Computed values

## In8TeSSe6 (P3m1)
SevenNet-0 (machine-learned potential) results
remark: doubtful: it includes the strain energy of another functional's geometry
ΔE_f: -0.48 eV per atom

## perovskite ZnKF3 (Pm-3m, No. 221), +1% uniaxial strain parallel to [001]
PET-OMat-S (machine-learned potential) results
average volume per atom: 14.2 Å³ per atom
measured: unstrained ZnKF3 (Pm-3m): volume 13.29 Å³/atom (diffraction)

## wurtzite ZnS (P6_3mc, No. 186), +2.25% [0001] uniaxial strain, lateral dimensions fixed
GGA-PBEsol results
minimum optical phonon frequency ω_min at the Γ point (imaginary modes negative): 73.43 cm-1

## willemite-II Si3N4, -1% isotropic strain within the (111) plane
SevenNet-0 (machine-learned potential) results
E_strained − E_unstrained: 3.648 meV atom⁻¹
avg. in-plane stress (+ = tension): -6.079 GPa

## rhombohedral Ta2CS (R-3m, No. 166), -2.4% isotropic strain within the (10-10) plane
GGA-PBEsol results
remark: without LO-TO splitting
top zone-centre optical mode: 752 cm-1

## tetragonal Mg2RbAsSe (I-4m2, No. 119)
GGA-PBEsol results
calculated energy band gap: 0.55 eV

## MoSSe (P-6m2), -2.4% biaxial strain in the (0001) plane
HSE06@PBE results
calculated energy band gap: 1.28 eV
measured: MoSSe (P3m1): band gap 1.96 eV (film, 1 layer, 13 K, scanning tunnelling spectroscopy)

## trigonal AlGaInAs3 (P3m1, No. 156)
revTPSS results
ΔE_f: -0.28 eV per atom

## GeBiSbTe4, sheet
GGA-PBEsol results
electron effective mass m*: 0.09 m₀

## LaNi2Si2 (I4/mmm)
GGA-PBE results
ρ_calc: 6.314 g/cm3
mean nearest-neighbour distance: 2.518 Å
unit cell dimension a: 4.124 Å
length of lattice vector c: 9.661 Å
average nearest-neighbor distance at the 5-coordinate Si site: 2.395 Å
measured: a = 4.111, c = 9.69 Å (BaAl4 type)

## hexagonal AlN (P-6m2, No. 187)
rev-vdW-DF2 results
ρ_calc: 2.856 g/cm3
mean nearest-neighbour distance: 1.823 Å
unit cell dimension a: 3.158 Å
length of lattice vector c: 5.521 Å
average nearest-neighbor distance at the 3-coordinate Al site: 1.823 Å
measured: AlN (wurtzite, P63mc): density 3.3 g/cm³ (298 K)

## hexagonal TaB2
r²SCAN results
minimum optical phonon frequency ω_min at the Γ point (imaginary modes negative): 411.4 cm-1